First-principles data

Experiment gives bulk GaN (phase not stated) a band gap of 3.4 eV (direct, approximate). With PBE+D3(BJ), we obtain for the (11-20) surface of GaN (space group R-3m) (7.9 Å film) a calculated bandgap of 0.0 eV.

With LDA, we obtain for Sc3GaN4 (space group Pmm2, #25) a calculated bandgap of 1.0 eV.

When NiSi (Pnma) is measured, the band gap is 0 eV (metallic, no gap). With rVV10, we obtain for NiSi (space group Pmmn) a calculated bandgap of 0.0 eV.

Calculations on the (110) surface of L10 NiCu (space group P4/mmm) (10.5 Å film) with PBE yield a calculated bandgap of 0.0 eV.

Calculations on the AlInO3(10-10) surface (space group P63/mmc, #194) (5.6-Å-thick slab) with LDA yield a calculated bandgap of 1.4 eV.

Calculations on the (110) surface of Cs3CoF6 (space group Fm-3m) (10.2 Å film) with PBE (remark: not the ground state; doubtful: the run may have ended in a false, metastable or unconverged electronic or spin state) yield a calculated bandgap of 0.0 eV.

As measured, BN (R3m) has an optical gap of 6.15 eV (film, 1 layer, 4 K, deep-UV reflectance contrast). Calculations on a sheet of r-boron nitride (space group R3m, #160) (2 layers thick) with rev-vdW-DF2 yield a calculated bandgap of 4.4 eV.

Experimentally, WSSe (R3m) has an optical gap of 1.84 eV (film, 1 layer, photoluminescence band centre). Calculations on a sheet of WSSe (space group R3m, #160) (2 layers thick) with LDA yield a calculated bandgap of 1.0 eV.

In the lab, Al0.8Ga0.2Sb (alloy, F-43m) shows a band gap of 1.49 eV (300 K, cast ingot, p-type 8.6e17 to 2.8e18 cm-3, optical). With HSEsol, we obtain for the Al4GaSb5(11-20) surface (space group R3m, #160) (8.7-Å-thick slab) a calculated bandgap of 1.3 eV.

With LDA, we obtain for LuLi2Cl5 (space group I4/m, #87) a calculated bandgap of 4.6 eV.

As measured, SnSSe (alloy, P-3m1) has a band gap of 1.59 eV (nanostructure, diffuse reflectance). Calculations on a sheet of 1T-SnSSe (2 layers thick) with HSE06@PBE yield a calculated bandgap of 1.5 eV.

Calculations on SnGe5N8 (space group Pm, #6) with RPBE yield a calculated bandgap of 1.7 eV.

In experiments on Si0.5Ge0.5 (alloy, amorphous), the optical gap is 1.45 eV (film, hydrogenated a-Si,Ge:H, about 50 at.% Ge, glow discharge, Tauc plot). Calculations on the SiGe(001) surface (space group C2/c, #15) (11.1 Å slab, dangling bonds saturated with H) with HSE06@PBE yield a calculated bandgap of 1.7 eV.

Experimentally, bulk ThOS (P4/nmm) has a band gap of 2.22 eV (single crystal, single-crystal optical absorption). With TPSS, we obtain for the (100) surface of thorium oxide sulfide (ThOS) (space group P4/nmm, #129) (5.9-Å-thick slab) a calculated bandgap of 2.6 eV.

Calculations on the Al2GaP3(11-20) surface (space group P3m1, #156) (7.7-Å-thick slab) with HSE06@PBE yield a calculated bandgap of 2.0 eV.

Experiment gives AlN (P63mc) a band gap of 6.2 eV (wurtzite, 298 K). Calculations on wurtzite aluminium nitride (space group P63mc, #186) with HSE06@PBE yield a calculated bandgap of 5.5 eV.